Simulation summary

* ScCo6Ge6 (P6/mmm): DFT (PBE) largest spin moment on one atom 0.000 μB
* HgS (P6₃mc): r2SCAN meta-GGA (remark: without LO-TO splitting) highest zone-center phonon frequency 282 cm⁻¹ [observed: HgS (cinnabar, P3121): highest zone-centre phonon 347.6 cm⁻¹ (powder, Raman spectroscopy)]
* B2 CoAl (Pm-3m), +4.5% uniaxial strain along [111]: DFT (PBE) (remark: without LO-TO splitting) highest zone-center phonon frequency 342 cm⁻¹
* Mg3CdZn2Se6 (P3m1), on the lattice of Mg3CdZn2S6: DFT (PBEsol) hole mass (harmonic mean over directions) 0.449 m_e